Simulation summary

MnCoAl2 intermetallic (I4/mmm, No. 139)
functional: r²SCAN
remark: the magnetic order is undecided
magnetic moment per atom: 0.00 Bohr magnetons per atom

potassium silver tin selenide K2Ag2SnSe4 (P2/c, No. 13)
functional: r2SCAN+rVV10
bulk modulus K: 28 GPa

bismuth titanium oxide Bi2TiO5 (Cmc21, No. 36)
functional: r²SCAN
ρ_calc: 7.30 g/cm^3
E_compound − E_competing phases: 13 meV atom⁻¹
cohesive energy: 4.98 eV/atom

RbPO2F2 (Pnma)
functional: r²SCAN
G: 9 GPa
Young's modulus (Y): 22 GPa

vanadium gallium carbide V4GaC3 (P63/mmc, No. 194)
functional: r²SCAN
bulk modulus K: 237 GPa

MnNb2O6 (Pbcn)
functional: r2SCAN+DMFT at 600 K
magnetic-ion share of the DMFT DOS at the gap edge where that share is smaller (0 if gapless or if a wide band sets the gap): 2 %

ScAsO3 (Pnma)
functional: HSE
magnetic moment per atom: 0.00 Bohr magnetons per atom

NaIO3 (R3m, No. 160)
functional: r²SCAN
cell volume per atom: 17.8 A^3/atom
measured: NaIO3 (Pna21): volume 14.94 Å³/atom (diffraction)

calcium zinc germanide Ca2ZnGe3 (Fddd, No. 70)
functional: r²SCAN
magnetic moment per atom: 0.00 Bohr magnetons per atom

tantalum gallium boride Ta5GaB2 (I4/mcm, No. 140), (102) surface
functional: r²SCAN
surface energy γ: 2.94 J/m2

Cd2Nb2O7 (Fd-3m)
functional: r²SCAN
bulk modulus K: 165 GPa

molybdenum cobalt silicide MoCoSi (Pnma, No. 62)
functional: r²SCAN
energy released in the reaction with solid sulfur: 1.34 eV per S atom
relative mass increase Δm/m0 for the first S uptake step: 35.0 %

TiFe5 (Cmmm)
functional: the RPA on formation and cohesion (on r2SCAN's orbitals)
RPA cohesive energy: 4.36 eV/atom

Hf2Zr6Pd3Ag intermetallic (P4/mmm, No. 123)
functional: r²SCAN
bulk modulus K: 126 GPa

ScCrF6 (Fm-3m)
functional: r²SCAN
cell volume per atom: 15.0 A^3/atom

C36 NbZn2, (10-10) surface
functional: r²SCAN
surface energy γ: 2.10 J/m2

zirconium cobalt germanide ZrCoGe (Pnma, No. 62)
functional: r²SCAN
magnetic moment per atom: 0.00 Bohr magnetons per atom

Ag2CdSiSe4 (I-42m)
functional: r2SCAN+rVV10
magnetic moment per atom: 0.00 Bohr magnetons per atom

ThTi2O6 (P-31m)
functional: HSE
calculated lowest direct bandgap: 4.95 eV

Fe2O(PO4) (C2/c, No. 15)
functional: r2SCAN+U
cell volume per atom: 11.2 A^3/atom
measured: volume 11.10 Å³/atom (diffraction)

magnesium rhodium boride Mg3Rh5B2 (P4/mbm, No. 127), (110) surface
functional: r²SCAN
WF: 3.90 eV

ordered Mg0.5Cd0.5Te0.75Se0.25 (C2, No. 5)
functional: r2SCAN+rVV10
bulk modulus K: 43 GPa

SiAsSe (C2/m, No. 12)
functional: r2SCAN+rVV10
magnetic moment per atom: 0.00 Bohr magnetons per atom

barium nickel carbide Ba3Ni7C2 (R-3m, No. 166)
functional: PBEsol+DMFT at 600 K with a fixed double counting, paramagnetic
DMFT gap in the paramagnetic phase: 0.0 eV
m*/m_DFT from DMFT: 1.21
DMFT-calculated electronic heat capacity coefficient per f.u.: 8.7 mJ/(mol K²)
highest DMFT-calculated instantaneous local moment along the quantization axis: 0.98 μB
largest dynamically screened local magnetic moment along a single axis in the paramagnetic phase (DMFT): 0.05 μB